Simulation summary

Measurements on PbTe (Fm-3m) find a Poisson's ratio of 0.27 (cubic, polycrystal, 293 K), a longitudinal speed of sound of 2910 m/s (300 K, ultrasonic pulse-echo), a transverse speed of sound of 1600 m/s (NaCl type) and a Debye temperature of 168 K (rocksalt, single crystal, calorimetric, thermal relaxation calorimetry). DFT-PBEsol gives altaite (lead(II) telluride) a VRH Poisson's ratio of 0.247, a longitudinal wave velocity of the polycrystalline aggregate of 3.131 km s⁻¹, a transverse wave speed cT in a polycrystalline solid of 1.814 km s⁻¹ and a ΘD (elastic) of 186.0 K.

DFT (LDA) gives RbCaCl3 (Pm-3m) a VRH Poisson's ratio of 0.297, a longitudinal wave velocity of the polycrystalline aggregate of 4.420 km s⁻¹, a transverse wave speed cT in a polycrystalline solid of 2.376 km s⁻¹ and a ΘD (elastic) of 258.8 K.

In experiments on NaCl (Fm-3m), the Poisson's ratio is 0.252 (halite), the longitudinal speed of sound is 4.6 km/s (halite), the transverse speed of sound is 2.61 km/s (300 K, isotropic average from single-crystal constants) and the Debye temperature is 308 K (calorimetric). DFT-PBEsol predicts that table salt has a VRH Poisson's ratio of 0.255, a longitudinal wave velocity of the polycrystalline aggregate of 4.590 km s⁻¹, a transverse wave speed cT in a polycrystalline solid of 2.633 km s⁻¹ and a ΘD (elastic) of 310.5 K.

r2SCAN+rVV10 predicts that MgCr2S4 (Fd-3m) (at 5 GPa) has a VRH Poisson's ratio of 0.376, a longitudinal wave velocity of the polycrystalline aggregate of 6.713 km s⁻¹, a transverse wave speed cT in a polycrystalline solid of 2.993 km s⁻¹ and a ΘD (elastic) of 385.5 K.

DFT-PBEsol predicts that antifluorite disodium oxide has a VRH Poisson's ratio of 0.229, a longitudinal wave velocity of the polycrystalline aggregate of 6.123 km s⁻¹, a transverse wave speed cT in a polycrystalline solid of 3.630 km s⁻¹ and a ΘD (elastic) of 495.6 K.

DFT-PBE gives MoZn3 (Pm-3m) (on the lattice of TiZn3) a VRH Poisson's ratio of 0.252, a longitudinal wave velocity of the polycrystalline aggregate of 4.960 km s⁻¹, a transverse wave speed cT in a polycrystalline solid of 2.858 km s⁻¹ and a ΘD (elastic) of 382.4 K.

DFT (LDA) predicts that pyrite-type ruthenium disulphide (Pa-3, No. 205) has a VRH Poisson's ratio of 0.225, a longitudinal wave velocity of the polycrystalline aggregate of 7.819 km s⁻¹, a transverse wave speed cT in a polycrystalline solid of 4.656 km s⁻¹ and a ΘD (elastic) of 630.5 K.

DFT-r2SCAN predicts that cubic perovskite caesium magnesium fluoride has a VRH Poisson's ratio of 0.255, a longitudinal wave velocity of the polycrystalline aggregate of 5.233 km s⁻¹, a transverse wave speed cT in a polycrystalline solid of 2.999 km s⁻¹ and a ΘD (elastic) of 405.3 K.

DFT-PBEsol predicts that copper tantalum selenide (P-43m, No. 215) has a VRH Poisson's ratio of 0.241, a longitudinal wave velocity of the polycrystalline aggregate of 3.322 km s⁻¹, a transverse wave speed cT in a polycrystalline solid of 1.941 km s⁻¹ and a ΘD (elastic) of 228.8 K.

In experiments on unstrained BaTiO3 (P4mm), the Poisson's ratio is 0.3 (ceramic, poled, 5.55 g/cm3), the longitudinal speed of sound is 5.5 km/s (sample density 5.6 g/cm3) and the transverse speed of sound is 2.9 km/s. DFT-PBE predicts that barium titanium oxide (Pm-3m, No. 221) (on the lattice of BaSnO3) has a VRH Poisson's ratio of 0.173, a longitudinal wave velocity of the polycrystalline aggregate of 5.833 km s⁻¹, a transverse wave speed cT in a polycrystalline solid of 3.666 km s⁻¹ and a ΘD (elastic) of 486.5 K.

DFT-PBE gives RbAgF₃ (Pm-3m, No. 221) (started as Pm-3m) a VRH Poisson's ratio of 0.338, a longitudinal wave velocity of the polycrystalline aggregate of 4.199 km s⁻¹, a transverse wave speed cT in a polycrystalline solid of 2.076 km s⁻¹ and a ΘD (elastic) of 266.8 K.

When Ge (Fd-3m) is measured, the Poisson's ratio is 0.28, the Vickers hardness is 780 kgf/mm² (diamond), the longitudinal speed of sound is 5400 m/s, or 5.4 km/s (low frequency), the transverse speed of sound is 3.1 km/s (293 K) and the Debye temperature is 378 K (diamond, 0 K). DFT-r2SCAN predicts that germanium has a VRH Poisson's ratio of 0.199, a hardness (Vickers, empirical estimate) of 8.332 GPa, a longitudinal wave velocity of the polycrystalline aggregate of 5.280 km s⁻¹, a transverse wave speed cT in a polycrystalline solid of 3.237 km s⁻¹ and a ΘD (elastic) of 374.6 K.

As measured, TiC (Fm-3m) has a Poisson's ratio of 0.17 (sound velocity), a longitudinal speed of sound of 10.12 km/s (ceramic, ultrasonic pulse-echo), a transverse speed of sound of 6.1 km/s (ceramic, 96% dense, pulse-echo ultrasonic) and a Debye temperature of 940 K (from elastic constants, per gram-atom basis, average or preferred value). DFT-PBE gives rock salt titanium monocarbide a VRH Poisson's ratio of 0.209, a longitudinal wave velocity of the polycrystalline aggregate of 10.07 km s⁻¹, a transverse wave speed cT in a polycrystalline solid of 6.110 km s⁻¹ and a ΘD (elastic) of 926.8 K.

DFT-PBEsol predicts that SnZrO₃ (Pm-3m, No. 221) has a VRH Poisson's ratio of 0.303, a longitudinal wave velocity of the polycrystalline aggregate of 6.708 km s⁻¹, a transverse wave speed cT in a polycrystalline solid of 3.563 km s⁻¹ and a ΘD (elastic) of 491.1 K.

vdW-DF-cx gives LiCdBi (F-43m, No. 216) (on the lattice of LiMgBi) a VRH Poisson's ratio of 0.336, a longitudinal wave velocity of the polycrystalline aggregate of 2.874 km s⁻¹, a transverse wave speed cT in a polycrystalline solid of 1.428 km s⁻¹ and a ΘD (elastic) of 160.1 K.

DFT-PBE gives tin(IV) sulfide (Fd-3m, No. 227) a VRH Poisson's ratio of 0.227, a longitudinal wave velocity of the polycrystalline aggregate of 4.133 km s⁻¹, a transverse wave speed cT in a polycrystalline solid of 2.456 km s⁻¹ and a ΘD (elastic) of 277.5 K.

DFT (LDA) gives Rb₄SnS₄ (P-43m, No. 215) (on the lattice of Cs4SnS4) a VRH Poisson's ratio of 0.263, a longitudinal wave velocity of the polycrystalline aggregate of 2.477 km s⁻¹, a transverse wave speed cT in a polycrystalline solid of 1.406 km s⁻¹ and a ΘD (elastic) of 143.3 K.

DFT (LDA) predicts that C15 CaAl₂ has a VRH Poisson's ratio of 0.192, a longitudinal wave velocity of the polycrystalline aggregate of 6.842 km s⁻¹, a transverse wave speed cT in a polycrystalline solid of 4.224 km s⁻¹ and a ΘD (elastic) of 510.2 K.

As measured, unstrained BP (F-43m) has a Poisson's ratio of 0.19 and a Debye temperature of 985 K. rev-vdW-DF2 gives BP (F-43m) (on the lattice of BAs) a VRH Poisson's ratio of -0.019, a longitudinal wave velocity of the polycrystalline aggregate of 9.626 km s⁻¹, a transverse wave speed cT in a polycrystalline solid of 6.871 km s⁻¹ and a ΘD (elastic) of 920.9 K.

Experiment gives C (Fd-3m) a Poisson's ratio of 0.07 (diamond, 298 K), a microindentation hardness of 100 GPa (diamond), a longitudinal speed of sound of 18000 m/s (diamond), a transverse speed of sound of 12.31 km/s (cubic, 298 K, quasi-isotropic) and a Debye temperature of 2230 K (compiled low-temperature limit). DFT-r2SCAN predicts that C (Fd-3m) has a VRH Poisson's ratio of 0.070, a hardness (Vickers, empirical estimate) of 82.84 GPa, a longitudinal wave velocity of the polycrystalline aggregate of 18.34 km s⁻¹, a transverse wave speed cT in a polycrystalline solid of 12.47 km s⁻¹ and a ΘD (elastic) of 2272 K.

DFT-PBEsol gives elpasolite cesium sodium scandium chloride a VRH Poisson's ratio of 0.262, a longitudinal wave velocity of the polycrystalline aggregate of 3.526 km s⁻¹, a transverse wave speed cT in a polycrystalline solid of 2.003 km s⁻¹ and a ΘD (elastic) of 217.8 K.

PBEsol+D3(BJ) gives vacancy-ordered double perovskite cesium hexachlorostannate(IV) a VRH Poisson's ratio of 0.266, a longitudinal wave velocity of the polycrystalline aggregate of 2.713 km s⁻¹, a transverse wave speed cT in a polycrystalline solid of 1.533 km s⁻¹ and a ΘD (elastic) of 166.5 K.

r2SCAN+rVV10 predicts that cubic rubidium niobate has a VRH Poisson's ratio of 0.228, a longitudinal wave velocity of the polycrystalline aggregate of 8.027 km s⁻¹, a transverse wave speed cT in a polycrystalline solid of 4.767 km s⁻¹ and a ΘD (elastic) of 666.6 K.

DFT-PBEsol gives CoRh (Cmcm, No. 63) (remark: not the ground state) a VRH Poisson's ratio of 0.307, a longitudinal wave velocity of the polycrystalline aggregate of 5.792 km s⁻¹, a transverse wave speed cT in a polycrystalline solid of 3.059 km s⁻¹ and a ΘD (elastic) of 442.6 K.

PBEsol+D3 gives KCdCl3 (Pm-3m) a VRH Poisson's ratio of 0.321, a longitudinal wave velocity of the polycrystalline aggregate of 4.502 km s⁻¹, a transverse wave speed cT in a polycrystalline solid of 2.313 km s⁻¹ and a ΘD (elastic) of 257.6 K.

DFT (LDA) predicts that LiBaH3 (Pm-3m) has a VRH Poisson's ratio of 0.123, a longitudinal wave velocity of the polycrystalline aggregate of 5.080 km s⁻¹, a transverse wave speed cT in a polycrystalline solid of 3.329 km s⁻¹ and a ΘD (elastic) of 476.1 K.

DFT-PBEsol gives BaTaO3 (Pm-3m) a VRH Poisson's ratio of 0.288, a longitudinal wave velocity of the polycrystalline aggregate of 6.031 km s⁻¹, a transverse wave speed cT in a polycrystalline solid of 3.289 km s⁻¹ and a ΘD (elastic) of 457.4 K.

GFN1-xTB (tight binding) gives InB₃N₄ (P-43m, No. 215) a VRH Poisson's ratio of 0.287, a hardness (Vickers, empirical estimate) of 18.66 GPa, a longitudinal wave velocity of the polycrystalline aggregate of 8.971 km s⁻¹, a transverse wave speed cT in a polycrystalline solid of 4.902 km s⁻¹ and a ΘD (elastic) of 807.0 K.

In experiments on SnO2 (P42/mnm), the Poisson's ratio is 0.291 (polycrystal, 293 K). DFT-r2SCAN predicts that fluorite-type stannic oxide (Fm-3m, No. 225) has a VRH Poisson's ratio of 0.365.

DFT-PBEsol predicts that PdIn₃ (Pm-3m, No. 221) (on the lattice of PdCd3) has a VRH Poisson's ratio of 0.472.

optB88-vdW gives zinc blende tin monocarbide a VRH Poisson's ratio of 0.189, a hardness (Vickers, empirical estimate) of 13.33 GPa, a longitudinal wave velocity of the polycrystalline aggregate of 5.971 km s⁻¹, a transverse wave speed cT in a polycrystalline solid of 3.698 km s⁻¹ and a ΘD (elastic) of 473.9 K.

DFT-r2SCAN predicts that La₃Pb (Pm-3m, No. 221) has a VRH Poisson's ratio of 0.288, a longitudinal wave velocity of the polycrystalline aggregate of 2.983 km s⁻¹, a transverse wave speed cT in a polycrystalline solid of 1.628 km s⁻¹ and a ΘD (elastic) of 169.0 K.